First-principles data

With GGA-PBEsol, we obtain for WCoAl2 intermetallic in P4/mmm a minimum optical phonon frequency ω_min at the Γ point (imaginary modes negative) of 118.3 cm^-1. Calculations on L11 PtCu in R-3m with vdW-DF-C09 yield a DOS near EF (about ±0.2 eV) of 0.430 states/eV per atom and a mean carrier speed at the Fermi energy of 7.345 10⁵ m/s. Calculations on ZrSi5N8 in R-3m with GFN1-xTB (tight binding) yield a mean atomic volume of 9.5 A^3/atom. With LDA, we obtain for ordered Sc0.5In0.5N in P4/mmm (-0.5% [110] uniaxial strain) a minimum optical phonon frequency ω_min at the Γ point (imaginary modes negative) of 148.0 cm^-1. Calculations on SnGe2Si3N8 in C2/m with GGA-PBEsol yield a minimum first-shell distance around Si of 1.772 Å and a distance from Si to its farthest first-shell neighbor of 1.967 Å. With revTPSS, we obtain for Hf2TiN3 in C2/m (remark: doubtful: it includes the strain energy of another functional's geometry) a formation energy per atom of -1.83 eV/atom. Calculations on Sr2ZrPbO6 (strontium zirconium lead oxide) in P4/mmm with LDA yield a me* of 0.22 m_e. Calculations on TiTaO4 in P-4m2 (at 4.5 GPa) with rSCAN yield a net magnetization of 0.16 Bohr magnetons per atom. With GGA-PBEsol, we obtain for ZnMgGe2O6 in R3 (-1.6% [11-20] uniaxial strain) a strain energy per atom of 2.197 meV per atom and a uniaxial stress (tension positive) of -4.370 GPa. With GGA-PBE, we obtain for Ge5Si9 in R3m (+0.75% uniaxial strain along [0001]) a me* of 0.27 m_e. Experiment gives Sc5Pb3 (P63/mcm) a formation enthalpy of -490.4 kJ/mol, or -0.6353 eV/atom (high-temperature direct synthesis calorimetry). With PET-OMat-S (machine-learned potential), we obtain for Sc5Pb3 in P63/mcm a formation energy per atom of -0.47 eV/atom. With LAK, we obtain for SnGeTi4O12 in C2 a me* of 1.39 m_e. With GGA-PBE, we obtain for In2AgSn in P4/mmm a crystal density of 7.877 g/cm³, a mean nearest-neighbour distance of 3.106 Å, a cell length a of 3.312 Å, a unit cell dimension c of 8.766 Å and an average distance from the Ag site to its 12 nearest neighbors of 3.129 Å. Calculations on P2Te3 in Pnma with PBE+D3(BJ) yield a formation energy per atom of 0.16 eV/atom. With r²SCAN, we obtain for TaW2 in Fmmm a mean atomic volume of 16.4 A^3/atom. Calculations on Sc5Al2N7 (scandium aluminum nitride) in C2/m with GGA-PBEsol (remark: doubtful: the gap is so narrow that the bands may be inverted) yield a me* of 0.27 m_e.